Calculated properties

Ba3B6Ge2O16 in P-1, +2% biaxial strain in the (001) plane; PET-OMAD-S (machine-learned potential); volume per atom: 12.1 Å^3/atom; vs measured: unstrained Ba3B6Ge2O16 (P-1): volume = 11.74 Å³/atom (293 K, diffraction)
ordered Ge₀.₅Si₀.₅O₂ in I4₁md, +2.25% uniaxial strain along [001]; PET-OMat-S (machine-learned potential); volume per atom: 8.9 Å^3/atom
Sc₂GeSiO₇ in Cm; r²SCAN; volume per atom: 12.0 Å^3/atom
Ga₂PbSnP₂As₂ in Cm; r²SCAN; volume per atom: 21.9 Å^3/atom
Sn₂ZnCdO₆ in R3; MACE-MPA-0+D3(BJ) (machine-learned potential); volume per atom: 12.4 Å^3/atom
WReS3Se in P3m1; LDA; volume per atom: 17.3 Å^3/atom
ordered Si₂.₅Ge₀.₅N₄ in Pm, -0.8% biaxial strain in the (100) plane; PBEsol; volume per atom: 10.7 Å^3/atom
W4Se7Te in Pm; GFN1-xTB (tight binding); volume per atom: 18.9 Å^3/atom
body-centered cubic Nb; GFN1-xTB (tight binding); volume per atom: 19.1 Å^3/atom; vs measured: volume = 17.98 Å³/atom (diffraction)
PbIn₃ in Cmmm; WC; volume per atom: 27.3 Å^3/atom
AlTa in R3̄m; PBE; volume per atom: 17.4 Å^3/atom
Nb₂ZrHf₂N₅ in Immm, +0.75% biaxial strain in the (001) plane; PET-OMAD-S (machine-learned potential); volume per atom: 11.2 Å^3/atom
SnPbSr₂O₆ in Fm3̄m; SevenNet-l3i5 (machine-learned potential); volume per atom: 14.9 Å^3/atom
trigonal NbLiO₃; SevenNet-0 (machine-learned potential); volume per atom: 11.1 Å^3/atom; vs measured: volume = 10.62 Å³/atom (diffraction)
BiAuF₄ in Cmmm; r²SCAN+D3(BJ); volume per atom: 18.7 Å^3/atom
ZrTi3Se8 in P-4m2, +2% biaxial strain in the (100) plane; MACE-MPA-0 (machine-learned potential); volume per atom: 25.4 Å^3/atom